Calculated properties

| crystal | space group | case | method | remark | result | experiment |
|---|---|---|---|---|---|---|
| GeSiO4 | P21 | +3% biaxial strain in the (001) plane, other dimensions held | PET-MAD-S 1.6 (machine-learned potential) | - | strain-induced change in total energy 4.028 meV per atom; mean in-plane stress (negative in compression) 1.440 GPa | - |
| PdNi2ZnSb4 | P2/m, monoclinic | under biaxial strain of +3% in the (100) plane, other dimensions fixed | DFT-PBE | - | average DOS within approximately ±0.2 eV of the Fermi level 0.440 states/eV per atom; strain-induced change in total energy 21.49 meV per atom; mean in-plane stress (negative in compression) 5.426 GPa | - |
| KInH2O2 | Amm2, orthorhombic | - | WC | doubtful: it includes the strain energy of another functional's geometry | ΔHf -1.08 eV/atom | - |
| In2PAs | R3m, rhombohedral | - | PET-OMat-S+D3(BJ) (machine-learned potential) | - | ΔHf -0.17 eV/atom | - |
| Sn3GeTe3Se | R3m | -2% biaxial strain in the (0001) plane | DFT-PBEsol | - | V/N 28.9 Å³/atom | - |
| ZrSi2N4 | R3m, rhombohedral | under biaxial strain of +1.2% in the (0001) plane | DFT-PBEsol | doubtful | mean in-plane stress (negative in compression) 4.332 GPa | - |
| InBP2 | R3m | on the lattice of GaBP2 | MACE-MPA-0 (machine-learned potential) | - | minimum optical phonon frequency ω_min at the Γ point (imaginary modes negative) 29.67 cm^-1 | - |
| natrite (Na2CO3) | - | uniaxially strained by +1% along [001] | PBE+D3 | - | V/N 11.6 Å³/atom | unstrained Na2CO3 (C2/m): volume 11.52 Å³/atom (diffraction) |
| ScBN2 | P4/mmm | - | DFT (LDA) | - | K0 229 GPa | - |
| InGa3Al2N6 | Pm, monoclinic | - | DFT (r2SCAN) | - | minimum distance from Al to its nearest neighbors 1.884 Å; longest Al–neighbour distance in the first coordination sphere 1.935 Å | - |
| Sn3SiO8 | Pmmm, orthorhombic | Pmmm ordered phase, 0% dissimilar pairs | rSCAN | doubtful: it includes the strain energy of another functional's geometry | relative energy E_rel (reference: Immm ordering) 56.71 meV per atom | - |
| WMoS4 | P-6m2, hexagonal | - | rev-vdW-DF2 | - | effective mass of electrons 0.58 m₀ | - |
| Mo2AsP | P-6m2, hexagonal | - | DFT-PBEsol | - | V/N 15.0 Å³/atom | - |
| Mg5ZnO6 | Cm, monoclinic | - | DFT-PBEsol | - | V/N 11.1 Å³/atom | - |
| CoAl2O4 | Fd-3m | -3.6% uniaxial strain along [110] | rigid-ion Morse (force field) | - | strain-induced change in total energy 9.613 meV per atom; uniaxial stress σ (positive in tension) -9.386 GPa | - |
| In5AlP4As2 | Cm | - | MACE-MPA-0 (machine-learned potential) | - | Hill shear modulus 27.95 GPa; polycrystalline Young's modulus (Hill) 73.71 GPa; polycrystalline Poisson's ratio ν (Hill average) 0.319; Vickers hardness HV from an empirical formula 4.221 GPa; polycrystalline longitudinal elastic wave velocity vl 4.788 km/s; S-wave velocity of the polycrystalline material 2.471 km/s | - |
| TaSbO5 | I4mm, tetragonal | - | RPBE | - | calculated Eg^dir 2.055 eV | - |
| spinel CdAl2O4 | Fd-3m, cubic | uniaxially strained by +1.6% along [001] | PBEsol+D3(BJ) | - | effective mass of electrons 0.30 m₀ | - |
| AlB5P6 | P-62m, hexagonal | at 6 gigapascals | PBE+D3(BJ) | - | V/N 14.2 Å³/atom | - |
| HfSiC2 | P3m1 | - | GLLB-SC | doubtful | directional harmonic mean hole mass ⟨1/mh*⟩⁻¹ 0.625 m₀ | - |
| WMoN2 | P-3m1, trigonal | - | PET-OMat-S (machine-learned potential) | - | ΔHf -0.38 eV/atom | - |
| MnBi2Te4 | R-3m, rhombohedral | - | DFT (LDA) | - | V/N 30.2 Å³/atom | volume 31.69 Å³/atom (diffraction) |
| In3P2Sb | P3m1, trigonal | - | DFT (r2SCAN) | - | single-crystal elastic constant C44 24.76 GPa; polycrystalline Poisson's ratio ν (Hill average) 0.284; Vickers hardness HV from an empirical formula 4.293 GPa; polycrystalline longitudinal elastic wave velocity vl 4.302 km/s; S-wave velocity of the polycrystalline material 2.363 km/s; elastic Debye temperature θD 256.1 K | - |
| Lu3Pt2CoBi3 | Imm2, orthorhombic | - | PET-OMat-S (machine-learned potential) | - | V/N 23.6 Å³/atom | - |
| wurtzite AlAs | - | - | DFT (r2SCAN) | - | single-crystal elastic constant C33 162.6 GPa; single-crystal elastic constant C44 36.07 GPa; polycrystalline Poisson's ratio ν (Hill average) 0.259; Vickers hardness HV from an empirical formula 6.645 GPa; polycrystalline longitudinal elastic wave velocity vl 6.048 km/s; S-wave velocity of the polycrystalline material 3.449 km/s | AlAs (F-43m): longitudinal speed of sound 5.7 km/s (approximate, derived from GaAs/AlAs superlattice line frequencies with elastic model, along growth axis, Raman folded acoustic phonons); AlAs (zincblende, F-43m): Poisson's ratio 0.3, Vickers hardness 5 GPa |
| Ni4GeSi3 | Pm, monoclinic | - | DFT-PBEsol | - | Ni-site bond length averaged over the 10 nearest neighbours 2.488 Å | - |
| zinc-blende InP | F-43m, cubic | under biaxial strain of +1% in the (001) plane | DFT-PBEsol | without LO-TO splitting | highest optical phonon frequency at Γ 296 cm^-1 | unstrained InP (zinc blende, F-43m): highest zone-centre phonon 305 cm⁻¹ (single crystal, 300 K, Raman scattering) |
| ZrTiSe4 | - | sheet, +1.6% biaxial strain in its plane | PBE+SOC | doubtful | work function φ 5.33 eV | - |
| Pd3Ni3GeSi2 | P-6, hexagonal | under biaxial strain of -3% in the (0001) plane | WC | doubtful | strain-induced change in total energy 13.72 meV per atom | - |
| ilmenite-type NiTiO3 | - | uniaxially strained by -2.4% along [1-100] | PBE+U | - | max. atomic spin moment ms 1.741 μ_B | unstrained NiTiO3 (R-3): ordered moment 2.3 μB (for Ni, neutron diffraction) |
| Fe4SeTe3 | P-6m2 | - | PET-OMat-S (machine-learned potential) | - | minimum optical phonon frequency ω_min at the Γ point (imaginary modes negative) 48.56 cm^-1 | - |
| Ba2Hf7Se16 | R-3 | - | SevenNet-l3i5+D3(BJ) (machine-learned potential) | - | single-crystal elastic constant C44 24.57 GPa; polycrystalline Poisson's ratio ν (Hill average) 0.323; polycrystalline longitudinal elastic wave velocity vl 3.612 km/s; S-wave velocity of the polycrystalline material 1.848 km/s; elastic Debye temperature θD 209.4 K | - |